In the lab, Cu (Fm-3m) shows a band gap of 0 eV (a metal, no gap). With SCAN, we obtain for hcp copper a computed Eg of 0.00 eV. With rigid-ion Morse (force field), we obtain for SnGeO4 (space group Cmmm) (-0.75% uniaxial strain along [010]) a volume of 10.6 Å³ per atom. Measurements on TiCu (P4/nmm) find a formation enthalpy of -22.2 kJ/mol (powder, calorimetry). Calculations on γ-TiCu (space group P4/nmm) with DFT (PBE) yield an enthalpy of formation of -0.16 eV per atom. With DFT (PBE), we obtain for Hf2Zr3MoN6 (space group Cm, #8) (-1.5% biaxial strain in the (100) plane) a DOS within ~0.4 eV of EF of 0.359 states/eV per atom, a strain energy of 8.154 meV per atom and a mean in-plane stress (negative in compression) of -7.486 GPa. With DFT (PBEsol), we obtain for ordered W0.6Mo0.4N (space group Amm2, #38) (+1.6% biaxial strain in the (100) plane, other dimensions held) a DOS within ~0.2 eV of EF of 0.535 states/eV per atom and a mean in-plane stress (negative in compression) of 12.91 GPa. With DFT (PBEsol), we obtain for NiZnGa2 (space group P-3m1) (at 2 GPa) a length of lattice vector a of 3.815 angstrom, a c of 4.803 angstrom, a density ρ of 7.228 g/cm^3, an average nearest-neighbor distance of 2.400 angstrom, a d_min(Ga–first shell) of 2.400 angstrom and a longest Ga bond length in the first coordination shell of 2.912 angstrom. Calculations on AuScZn2 (space group Fm-3m, #225) (on the lattice of AuAgZn2) with DFT (PBEsol) yield an average nearest-neighbor distance of 2.702 angstrom and an average of the 8 shortest interatomic distances from the Sc site of 2.702 angstrom. With PET-OMat-S (machine-learned potential), we obtain for Cd4SnSe5 (space group I4/mmm, #139) a compression modulus of 55 GPa.